DFT results

[r2SCAN+rVV10] hexagonal Na3As (space group No. 194): volume = 24.2 Å³/atom; vs measured: volume 25.17 Å³/atom (diffraction)
[DFT-PBE] cubic MnNi2Ge (space group No. 225), on the lattice of MnNi2Sb: computed band gap = 0.00 eV
[DFT-PBEsol] Cs2AgInCl6 double perovskite (space group Fm-3m), -1% uniaxial strain along [111]: mean electron effective mass = 0.26 m_e
[GLLB-SC] cubic Ag2LiScCl6 (space group No. 225), at 6 GPa (remark: doubtful): hole mass (harmonic mean over directions) = 1.236 m_e
[vdW-DF-C09] rutile CrO2 (space group No. 136): net magnetic moment = 0.67 μB/atom; vs measured: saturation moment per atom 0.69 μB (0 K)
[DFT-r2SCAN] orthorhombic K4ZnAs2 (space group No. 20): formation energy = -0.58 eV/atom
[AM05] monoclinic RuMoWTiO8 (space group No. 6) (remark: doubtful): largest spin moment on one atom = 0.000 μB
[Stillinger-Weber (force field)] hexagonal ordered ZnS0.5Se0.5 (space group No. 186), +2% biaxial strain in the (0001) plane (remark: without LO-TO splitting): highest zone-center phonon frequency = 435 cm-1
[DFT-PBEsol] rhombohedral CaCo2ZrO6 (space group No. 155): volume = 9.6 Å³/atom
[DFT-PBE] RuCo3Si8 (space group Cmmm), at 5 GPa: lattice constant a = 7.552 Å, lattice constant b = 11.02 Å, lattice constant c = 3.764 Å, density = 5.330 g/cm³, mean distance to the nearest neighbour = 2.304 Å, shortest distance from Co to its first shell of neighbours = 2.265 Å
[CHGNet 0.3.0 (machine-learned potential)] monoclinic ordered Ge0.4Si0.6 (space group No. 8), -3% biaxial strain in the (010) plane: volume = 21.3 Å³/atom
[CHGNet 0.3.0 (machine-learned potential)] Ca5ZnO6 (space group P-6m2): volume = 16.0 Å³/atom
[DFT-PBE] ordered Bi2Se1.5Te1.5, nanosheet, on the lattice of Bi4S3Te3: lowest optical phonon at the zone centre (negative if imaginary) = 29.93 cm⁻¹
[DFT-PBEsol] cubic Si5C3 (space group No. 215): lattice constant a = 4.639 Å, density = 2.935 g/cm³, mean distance to the nearest neighbour = 1.986 Å
[DFT-PBEsol] L12 Ni3Ge (space group No. 221): mean Fermi velocity = 1.627 10⁵ m/s
[DFT-PBEsol] W2Ni3Si Laves phase, -1.5% uniaxial strain along [0001], other dimensions held: computed band gap = 0.00 eV
[DFT-PBEsol] orthorhombic ThO2 (space group No. 62): volume = 13.4 Å³/atom; vs measured: ThO2 (Fm-3m): volume 14.63 Å³/atom (diffraction)
[PBE+D3(BJ)] TiMoTe4 (space group P21/m), -1.5% biaxial strain in the (001) plane: computed band gap = 0.00 eV
[CHGNet 0.3.0 (machine-learned potential)] CuAu-I Ga0.5Al0.5As: shear modulus (Hill average) = 10.37 GPa, Young's modulus (Hill average) = 29.16 GPa, elastic constant C11 = 63.94 GPa, elastic constant C12 = 47.08 GPa, elastic constant C13 = 46.70 GPa, elastic constant C33 = 59.29 GPa
[TPSS] MnP-type NiSi (space group Pnma), at 2.5 GPa: computed band gap = 0.00 eV; vs measured: NiSi (Pnma) at ambient pressure: band gap 0 eV (metallic, no gap)
[DFT-PBE] ZrHfC2 (space group P4/mmm), on the lattice of ZrTiC2: bulk modulus = 322 GPa
[GLLB-SC] rhombohedral Cd5ZnS6 (space group No. 146), -2% biaxial strain in the (0001) plane: computed smallest direct gap = 2.522 eV
[DFT-PBEsol] tetragonal ordered Ge0.25Si0.75O2 (space group No. 81), +3% uniaxial strain along [100] (remark: doubtful): hole mass (harmonic mean over directions) = 4.195 m_e
[GFN1-xTB (tight binding)] hexagonal MoSSe (space group No. 187), +2% biaxial strain in the (0001) plane, other dimensions held (remark: doubtful: it relaxed to a cell whose proportions differ from the given one's by over 8%): lowest optical phonon at the zone centre (negative if imaginary) = 14.97 cm⁻¹
[MACE-MPA-0 (machine-learned potential)] orthorhombic BaPb2Ti3O9 (space group No. 65): lowest optical phonon at the zone centre (negative if imaginary) = -191.9 cm⁻¹
[DFT-PBEsol] rhombohedral Fe2PI (space group No. 166): lattice constant a = 3.517 Å, lattice constant c = 17.23 Å, density = 7.275 g/cm³, mean distance to the nearest neighbour = 2.368 Å
[DFT (LDA)] rhombohedral BiSbSeTe2 (space group No. 160): formation energy = -0.25 eV/atom
[MACE-MPA-0 (machine-learned potential)] rhombohedral Mg2Zn5O7 (space group No. 160) (remark: without LO-TO splitting): highest zone-center phonon frequency = 552 cm-1
[DFT-PBE] Ni3Cu3Sn2 (space group Pm), +3% biaxial strain in the (001) plane: density of states within about 0.2 eV of the Fermi level = 0.551 states/eV per atom, energy relative to the unstrained cell = 14.19 meV/atom, mean in-plane stress, positive in tension = 5.540 GPa
[DFT-PBEsol] trigonal V6PN2 (space group No. 162): elastic constant C33 = 320.9 GPa, elastic constant C44 = 103.8 GPa
[PET-OMAD-S (machine-learned potential)] orthorhombic VTiGe2 (space group No. 65) (remark: without LO-TO splitting): highest zone-center phonon frequency = 313 cm-1
[SevenNet-0 (machine-learned potential)] tetragonal LuPtBi (space group No. 131): lowest optical phonon at the zone centre (negative if imaginary) = 56.79 cm⁻¹